First-principles data

Crystal & Space group & System & Functional & Remark & Result & lab value \\
\hline
In6TeS5 & - & two-dimensional (2D) nanosheet & PBEsol & doubtful & VBM depth below vacuum 6.31 eV & - \\
PdTe2 (10-10) & P-3m1 & film thickness 7.1 Å & PBE & - & specific surface energy 0.28 J/m² & - \\
AlCu (101) & P4/mmm & film thickness 10.7 Å & LDA & doubtful: it includes the strain energy of another functional's geometry & specific surface energy 0.91 J/m² & - \\
NbMo (010) & Cmmm & film thickness 6.9 Å & r2SCAN & - & specific surface energy 2.72 J/m² & - \\
SnSiGe2 (11-20) & P3m1 & H-passivated thin film, t = 8.2 Å & LDA & - & conduction band minimum below the vacuum level 3.66 eV & - \\
InGa2Al2As5 (010) & Cm & film thickness 6.2 Å & r2SCAN & - & VBM depth below vacuum 5.39 eV & - \\
HfZrTi2O8 & Pmmm & - & PBE & doubtful: the cell and its end members may not have kept one structure & energy of mixing ΔE_mix (reference states: ZrTiO4 and HfTiO4, both in space group Pmmm) -0.479 meV/atom & - \\
cubic BaSnO3 & - & - & rigid-ion Morse (force field) & - & cell volume per atom 14.0 Å³ per atom & volume = 13.87 Å³/atom (diffraction) \\
Al2MnCu (110) & P4/mmm & film thickness 5.9 Å & LDA & - & magnetization M 0.71 μB per atom & - \\
La2Pd2Cd & P4/mbm & neutral Pd_i, supercell size: 30 atoms, reference: pure elements & PET-MAD-S 1.6 (machine-learned potential) & - & E_form 0.03 eV & - \\
pyrochlore La2Zr2O7 & - & - & r2SCAN & - & cell volume per atom 14.4 Å³ per atom & volume = 14.35 Å³/atom (diffraction) \\
Cu3Au-type PtNi3 & - & - & LDA & doubtful: it includes the strain energy of another functional's geometry & E_form -0.01 eV/atom & - \\
niggliite (PtSn) & - & neutral V_Sn, 32-atom supercell, Sn-rich conditions & TPSS & doubtful: it includes the strain energy of another functional's geometry & E_form 2.68 eV & - \\
Al2O3 & R-3 & (11-20) surface, 4.8 Å film & rigid-ion Morse (force field) & - & specific surface energy 2.41 J/m² & Al2O3 (phase not stated): mean surface energy = 0.905 J/m² (face) \\
ZrGeO4 & I41/a & (001) surface, 10.7 Å film & LDA & - & conduction band minimum below the vacuum level 4.31 eV & - \\
HfZrVN3 & P3m1 & (11-20) surface, 4.7 Å film & r2SCAN & doubtful: it includes the strain energy of another functional's geometry & specific surface energy 2.72 J/m² & - \\
PtNi2 & P2/m & - & vdW-DF-cx & doubtful: it includes the strain energy of another functional's geometry & E_form -0.03 eV/atom & - \\
MgO & - & thin film exposing the (001) face, ca. 8 Å thick & LDA & - & VBM depth below vacuum 5.52 eV & - \\
LiGaTe2 (11-20) & R3m & film thickness 15.4 Å & PBE & - & conduction band minimum below the vacuum level 4.67 eV & - \\
CdMnS2 (11-20) & R3m & film thickness 4.1 Å & HSE06 & not the ground state & magnetization M 1.25 μB per atom & - \\
Al3PAs2 & C222 & neutral Al_As (site 1 of 3), supercell size: 24 atoms, reference: pure elements & revPBE+D3 & doubtful: it includes the strain energy of another functional's geometry & E_form 3.61 eV & - \\
B11 TiAg & P4/nmm & In_Ag, 12.5% In substitution & PBEsol & - & density of states within about 0.4 eV of the Fermi energy 0.599 states/eV per atom & - \\
K3NaTe2O6 & P-3 & - & PBEsol & - & electron effective mass 1.18 m_0 & - \\
ZrTiSi2 & P21/m & - & r2SCAN & - & E_form -0.86 eV/atom & - \\